Simulation summary

| Compound | Symmetry | Case | Theory | Remark | Result | expt. |
|---|---|---|---|---|---|---|
| TiSi (titanium monosilicide) | No. 65 | +1.5% equibiaxial strain in (001) | PET-OMat-S (machine-learned potential) | without LO-TO splitting | top zone-centre optical mode 365 cm^-1 | - |
| hexagonal rhenium diboride | - | under uniaxial strain of -1% in the [11̄00] direction | DFT-PBEsol | - | mean ε_trans 0.166 % | - |
| α-PbO2-type titanium(IV) oxide | - | under uniaxial strain of -0.5% in the [001] direction | GFN1-xTB (tight binding) | - | calculated E_gap 2.04 eV | TiO2 (Pbcn): optical gap = 3.18 eV (nanostructure, roughly, taken as an indirect gap, at an unstated temperature, by EELS and diffuse reflectance, on a nanocrystalline powder) |
| SnGe₇ | No. 156 | - | DFT-PBE | - | incompressibility 54 GPa | - |
| CrMoO₆ | No. 123 | - | DFT-PBE | - | electronic density of states near the Fermi level (within about 0.2 eV) 0.434 states/eV per atom | - |
| rhombohedral lanthanum iron oxide | No. 167 | ISPIN = 1 | DFT (LDA) | doubtful: it includes the strain energy of another functional's geometry | E − E_FM (reference started ferromagnetic) 158.4 meV per Fe atom | - |
| Cu2Co3Ni3 | P4mm | - | DFT-PBEsol | - | heat of formation 0.09 eV atom⁻¹ | - |
| CdI2-type magnesium diiodide | - | - | SevenNet-0+D3(BJ) (machine-learned potential) | - | G_Hill 7.62 GPa; Hill-averaged Young's modulus 19.66 GPa; elastic stiffness c11 41.09 GPa; elastic stiffness c12 15.87 GPa; elastic stiffness c13 6.19 GPa; elastic stiffness c33 18.07 GPa | - |
| Cd₃Hg₂S₂Te₃ | No. 8 | -1.5% equibiaxial strain in (001) | Stillinger-Weber (force field) | - | strain-induced change in total energy 2.980 meV per atom; mean in-plane stress σ_∥ (positive = tensile) -1.064 GPa | - |
| NbSiC₂ | No. 6 | - | DFT-PBE | - | atomic volume 12.4 Å³ per atom | - |
| CoNi2Si6 | P-3m1 | - | DFT (LDA) | - | atomic volume 12.4 Å³ per atom | - |
| GeTaCSn | P3m1 | - | DFT-PBE | doubtful | electronic density of states near the Fermi level (within about 0.4 eV) 0.485 states/eV per atom | - |
| InSbO₄ (indium antimonate) | No. 152 | - | DFT-r2SCAN | - | density ρ 5.019 g/cc; average nearest-neighbor distance 1.911 Å; a 5.236 Å; lattice parameter c 12.56 Å; average distance from the Sb site to its 4 nearest neighbors 1.885 Å | InSbO4 (monoclinic): density = 6.89 g/cm³ |
| YSiGeNbS₈ | No. 119 | - | DFT-HSE06 | - | calculated E_gap 1.51 eV | - |
| Ba₂AgSb | No. 225 | +3% biaxial strain in (001), no Poisson relaxation | PBE0 | - | calculated E_gap 0.93 eV | - |
| Hf2PtNiGe2 | P-4m2 | - | r²SCAN+rVV10 | - | calculated E_gap 0.35 eV | - |
| Sn5C3 | P-43m | - | DFT (LDA) | - | incompressibility 99 GPa | - |
| MgGa₂S₂Se₂ | No. 5 | - | DFT-PBE | - | CBM effective mass 0.21 m0 | - |
| Dy2CoGe2 | C2/m | - | DFT-PBE | - | a 10.45 Å; lattice parameter b 4.189 Å; lattice parameter c 10.20 Å; conventional unit-cell parameter β 117.6 degrees | - |
| Pd₃NiGeSi₃ | No. 6 | - | optB88-vdW | - | electronic density of states near the Fermi level (within about 0.2 eV) 0.292 states/eV per atom | - |
| Cu₂AgSn | No. 225 | - | DFT (LDA) | - | electronic density of states near the Fermi level (within about 0.2 eV) 0.208 states/eV per atom; mean Fermi speed 12.67 10⁵ m/s | - |
| Al₂AsSb | No. 160 | -1% equibiaxial strain in (112̄0) | DFT (LDA) | - | strain-induced change in total energy 2.099 meV per atom; mean in-plane stress σ_∥ (positive = tensile) -1.335 GPa | - |
| 8H-ZnS | P63mc | - | LAK | - | orientationally averaged effective hole mass (harmonic average) 0.484 m0 | ZnS (phase not stated): hole mass = 0.58 m_e (300 K, zincblende and wurtzite not distinguished) |
| Mn6AuGaC2 | P4/mmm | +1% biaxial strain in the (100) plane, other dimensions held | optB88-vdW | - | N(E_F) 0.641 states/eV per atom; spin polarisation near the Fermi level -56.27 %; largest single-site spin moment (m_max) 3.015 μ_B | - |